1. Ti3Co2Ni2Zn (Cm): MACE-MPA-0 (machine-learned potential) V/N 13.0 A^3/atom
2. I₆LuSb (C2, No. 5): rVV10 V/N 41.5 A^3/atom
3. AgO₄Ru (I4₁/a, No. 88): r2SCAN V/N 12.8 A^3/atom
4. LaMn3Ge2 (P63/mmc): PBEsol V/N 16.6 A^3/atom
5. ordered GaTe₀.₅Se₀.₅ (P2/m, No. 10): PET-MAD-S 1.6+D3(BJ) (machine-learned potential) V/N 27.4 A^3/atom
6. Ni₅Pt₂Rh (I4/mmm, No. 139): MACE-MPA-0 (machine-learned potential) V/N 12.7 A^3/atom
7. CuInY (P6̄2m, No. 189): PET-OMat-S (machine-learned potential) V/N 21.2 A^3/atom
8. Hf₂Se₃Te₃V (Cm, No. 8): rVV10 V/N 27.2 A^3/atom
9. Al₂InPdRh₂Zr₃ (Amm2, No. 38): LDA V/N 17.1 A^3/atom
10. Ga₂Ti (I4₁/amd, No. 141): PET-MAD-S 1.6 (machine-learned potential) V/N 15.4 A^3/atom
11. Co₆MgScTi₄ (I4/mmm, No. 139): r2SCAN V/N 13.7 A^3/atom
12. Bi₂CsRbS₄ (C2, No. 5): r2SCAN V/N 36.1 A^3/atom
13. Cu2AlFeS4 (I-4): N12 V/N 17.7 A^3/atom
14. Co3PtNi2 (I41/amd): PET-OMat-S (machine-learned potential) V/N 11.7 A^3/atom
15. GeNi₃Ta₂ (P6₃/mmc, No. 194): r2SCAN V/N 13.1 A^3/atom
16. Al₂BaGe₂ (Fmmm, No. 69): PBEsol V/N 22.7 A^3/atom [expt.: Al2BaGe2 (I4/mmm): volume = 23.56 Å³/atom (diffraction)]
17. Al₂S₂Se (C2/m, No. 12): r2SCAN+D3(BJ) V/N 21.1 A^3/atom
18. RbSSnTe₂ (P1̄, No. 2): r2SCAN V/N 37.5 A^3/atom
19. InMg₂Rh₃ (P4/mmm, No. 123): HSE06 V/N 15.2 A^3/atom
20. YNbSe4 (C2/c): r2SCAN V/N 24.9 A^3/atom
21. Ag₂CaGeSi (I4mm, No. 107): r2SCAN V/N 19.7 A^3/atom
22. ZrIr2Co (C2/m): BEEF-vdW V/N 15.0 A^3/atom
23. AgH₆Sb (Fm3̄m, No. 225): SevenNet-0 (machine-learned potential) V/N 11.3 A^3/atom
24. CaMgO₈W₂ (I4̄, No. 82): PBEsol V/N 11.8 A^3/atom
25. Nb12Mo3W (I4/mmm): SevenNet-l3i5 (machine-learned potential) V/N 17.8 A^3/atom
26. RuAgAuO5 (Imm2): rev-vdW-DF2 V/N 14.7 A^3/atom
27. Hf₄O₄TiZr₃ (Cm, No. 8): MACE-MPA-0 (machine-learned potential) V/N 15.4 A^3/atom
28. MoNi₅Pt₆ (Immm, No. 71): PBEsol V/N 13.2 A^3/atom
29. AlCaGePt₂ (P4/nmm, No. 129): PBEsol V/N 18.2 A^3/atom
30. MgAuO2 (Cmmm): SevenNet-0 (machine-learned potential) V/N 12.5 A^3/atom
31. MgCo4Sn6 (I-42m): PBEsol V/N 18.1 A^3/atom
32. Ag₂AuRh (Cmmm, No. 65): HSE06 (remark: doubtful) V/N 16.7 A^3/atom